Calculated properties

SnNi3N (Pm-3m, no. 221), +3% biaxial strain in the (111) plane / DFT (PBEsol) / lowest optical phonon at the zone centre (negative if imaginary): -78.50 cm⁻¹
La2AuGe (Fm-3m), on the lattice of La2ZnGe / hybrid DFT (HSE06) / theoretical band gap: 0.0 eV
ordered Zn0.75Hg0.25S (P-43m, no. 215) / Stillinger-Weber (force field) / volume: 21 Å³ per atom
Cs2TeCl4Br2 (I4/mmm, no. 139) / DFT (r2SCAN) / hole mass (harmonic mean over directions): 1.498 m_e
AlW6Ge (Pm-3, no. 200) / DFT (PBEsol) / formation energy: 0.0 eV per atom
GaSnCsCl6 (P312, no. 149) / N12-SX / theoretical smallest direct gap: 4.071 eV
CdGeIn4O8 (R3m, no. 160) / DFT (PBEsol) (remark: doubtful: the gap is so narrow that the bands may be inverted) / electron effective mass: 0.83 electron masses
Pd3Zn (Pm-3m), +1.5% biaxial strain in the (001) plane / DFT (r2SCAN) / density: 10.96 g/cm³ / mean distance to the nearest neighbour: 2.724 Å / shortest distance from Zn to its first shell of neighbours: 2.724 Å / longest distance from Zn to its first shell of neighbours: 2.779 Å / strain normal to the (001) plane: -2.580 %
ordered GaP0.4As0.4Sb0.2 (Imm2, no. 44) / PET-OMAD-S (machine-learned potential) / formation energy: -0.3 eV per atom
Fe3LaSr2O9 (P-3m1, no. 164) / hybrid DFT (HSE06) / magnetic moment: 0.9 μB per atom
SrCdICl3 (R3m, no. 160) / DFT (PBEsol) / elastic constant C13: 4.66 GPa / elastic constant C33: 6.00 GPa / elastic constant C44: 2.40 GPa / Poisson's ratio (Hill average): 0.310 / longitudinal speed of sound in a polycrystal: 2.043 km/s / transverse speed of sound in a polycrystal: 1.072 km/s
InZnLuY (I4/mmm, no. 139) / SevenNet-l3i5 (machine-learned potential) (remark: doubtful: it relaxed to a cell whose proportions differ from the given one's by over 8%) / bulk modulus: 60 GPa
MnS2 (manganese disulfide) (R-3m, no. 166) / DFT-LDA / density of states within about 0.2 eV of the Fermi level: 0.662 states/eV per atom / mean Fermi velocity: 2.943 10⁵ m/s / spin polarisation near the Fermi level: -16.36 % / largest spin moment on one atom: 2.111 μB; vs observed: MnS2 (Pa-3): ordered moment 5 μB (for Mn, 4.2 K)
K2NaNbO4 (I-4) / MACE-MPA-0 (machine-learned potential) / lowest optical phonon at the zone centre (negative if imaginary): 90.39 cm⁻¹
CdSrAsI (R-3m, no. 166), -1% biaxial strain in the (0001) plane / PET-OMat-S+D3(BJ) (machine-learned potential) / volume: 32 Å³ per atom
ordered Ta0.5Nb0.5Pt (C2/m, no. 12) / r²SCAN+SOC / volume: 16 Å³ per atom
CsPb2F5 (I4/mmm) / DFT (r2SCAN) / static dielectric constant: 19
HfRhNiCu (Pmmm), +0.8% biaxial strain in the (001) plane / hybrid DFT (HSE06) (remark: without LO-TO splitting) / highest zone-center phonon: 238 cm⁻¹
ordered Mg0.25Cd0.5Hg0.25Te (Amm2, no. 38) / PET-OMat-S+D3(BJ) (machine-learned potential) (remark: without LO-TO splitting) / highest zone-center phonon: 256 cm⁻¹
CdRb2F2I2 (I4/mmm, no. 139) / DFT-LDA / theoretical smallest direct gap: 2.283 eV
Zn6S3Se2Te (P3m1, no. 156), +1.5% biaxial strain in the (0001) plane / hybrid DFT (HSE06) (remark: without LO-TO splitting) / highest zone-center phonon: 326 cm⁻¹
Bi2Se3 (bismuth selenide) (P21/m, no. 11), -3% biaxial strain in the (100) plane / DFT (r2SCAN) / lowest optical phonon at the zone centre (negative if imaginary): 38.52 cm⁻¹ / mean electronic relative permittivity: 12.92 / long-wavelength refractive index (mean over directions): 3.594; vs observed: unstrained Bi2Se3 (R-3m): electronic permittivity 25.6 (in the basal plane, infrared reflectivity)
ordered In0.5Ga0.5Sb (Cm, no. 8) / hybrid DFT (HSE06) / theoretical band gap: 0.3 eV; vs observed: In0.5Ga0.5Sb (alloy, F-43m): band gap 0.34 eV
MgLaZn2Ga (I-4m2) / PET-OMat-S (machine-learned potential) / formation energy: -0.4 eV per atom
ordered Mg0.25Cd0.75Se0.25Te0.75 (P3m1, no. 156) / PBEsol+SOC / theoretical band gap: 0.2 eV
ordered Mg0.25Cd0.5Hg0.25S (Amm2, no. 38) / PET-OMat-S+D3(BJ) (machine-learned potential) / volume: 25 Å³ per atom
BiCdSrNa (F-43m, no. 216) / vdW-DF2 / lowest optical phonon at the zone centre (negative if imaginary): 41.14 cm⁻¹
BS (boron monosulfide) (P-3m1, no. 164) / HSE06+D3 / theoretical band gap: 3.2 eV; vs observed: BS (rhombohedral (r-BS), R-3m): optical gap 3.1 eV (powder, absorption onset at 400 nm, p-type, UV-vis absorption)
SnPdNi (I4/mmm, no. 139) / DFT (PBEsol) (remark: without LO-TO splitting) / highest zone-center phonon: 225 cm⁻¹
SnIrHfLi (F-43m, no. 216) / r²SCAN+D3(BJ) / electron effective mass: 5.38 electron masses
KBC (P-6m2, no. 187) / DFT (r2SCAN) / shear modulus (Hill average): 101.5 GPa / Young's modulus (Hill average): 240.3 GPa / elastic constant C11: 395.1 GPa / elastic constant C12: 68.11 GPa / elastic constant C13: -1.76 GPa
ordered Ga0.5Al0.5As0.5Sb0.5 (Pmc21, no. 26), +1% biaxial strain in the (100) plane / SCAN0 / theoretical band gap: 1.6 eV